Computed values

RbPaSb2 (R-3m, no. 166)
functional: r2SCAN+rVV10
volume: 37 Å³ per atom

Ti2Mo2Tc2Al (R-3m, no. 166)
functional: DFT (r2SCAN)
volume: 15 Å³ per atom

Ca6Mn5TiO18 (P2_1/c, no. 14)
functional: r2SCAN+U
theoretical band gap: 1.7 eV

Be3TaN3 (P-6m2, no. 187), (0001)-oriented surface
functional: DFT (r2SCAN)
ionization potential: 4.5 eV

ScMoO3 (Pnma, no. 62), (121)-oriented surface
functional: DFT (r2SCAN)
ionization potential: 3.8 eV

Co2NiBeSi4 (R-3m, no. 166)
functional: DFT (r2SCAN)
formation energy: -0.4 eV per atom

BaCaSiO4 (P3, no. 143), (10-10)-oriented surface
functional: DFT (r2SCAN)
remark: perhaps lowered by a distortion
surface energy: 1.1 J/m²

aluminum arsenide (P6_3mc, no. 186)
functional: r2SCAN+rVV10
shear modulus: 44 GPa
Young's modulus: 111 GPa
experiment: AlAs (F-43m): shear modulus = 42.4 GPa, Young's modulus = 116 GPa

CoHPO3·H2O (Pc, no. 7)
functional: r2SCAN+U+rVV10
volume: 11 Å³ per atom
experiment: CoPH3O4 (Pca21): volume = 10.02 Å³/atom (diffraction)

Ni4Al7Se2 (R-3m, no. 166)
functional: DFT (r2SCAN)
formation energy: -0.6 eV per atom

Li10Mg3Zn7N10 (P-4m2, no. 115)
functional: hybrid DFT (HSE06)
theoretical least direct gap: 2.17 eV

Cu34Ga11Al6 (R3m, no. 160)
functional: DFT (PBEsol)
bulk modulus: 142 GPa

HfPt11B3 (P-6m2)
functional: DFT (r2SCAN)
formation energy: -0.4 eV per atom

Ta2FeAl3 (R-3m, no. 166)
functional: DFT (r2SCAN)
volume: 15 Å³ per atom

Sr5PtBi3 (P6_3/mcm, no. 193)
functional: r2SCAN+rVV10
shear modulus: 19 GPa
Young's modulus: 49 GPa

Ru4ZnGa2Sn (P4/mmm, no. 123), (112)-oriented surface
functional: r2SCAN+rVV10
surface energy: 2.0 J/m²

TiSnBO3N (P3)
functional: DFT (r2SCAN)
density: 3.71 g/cm³
energy above competing phases: 14 meV/atom
cohesive energy: 6.13 eV/atom

VAl2Ge (I4/mmm)
functional: DFT (r2SCAN)
largest atomic moment: 1.36 μB
magnetisation: 0.00 T
size of the spin polarisation at Fermi level: 0.00 %
lead of parallel spins over the best other order: -58 meV per magnetic atom

BaIn2GeN4 (I-42m, no. 121)
functional: r2SCAN+rVV10
volume: 15 Å³ per atom

Cs5BC5 (C222_1, no. 20), (010)-oriented surface
functional: r2SCAN+rVV10
surface energy: 0.1 J/m²

tantalum digermanide (P6_222, no. 180)
functional: r2SCAN+rVV10
shear modulus: 121 GPa
Young's modulus: 293 GPa

In2Ga3O6(AsO4) (P-3)
functional: r2SCAN+rVV10
bulk modulus: 122 GPa

Ti2GeN (P6_3/mmc, no. 194), (10-10)-oriented surface
functional: the study of adsorption in HSE06 (starting from r2SCAN's structures)
adsorption energy of Cl by HSE06: -1.65 eV

Ti3NbB4 (Amm2, no. 38)
functional: DFT (r2SCAN)
density: 5.38 g/cm³
energy above competing phases: 1 meV/atom
cohesive energy: 6.52 eV/atom
states at Fermi level: 0.45 per eV per atom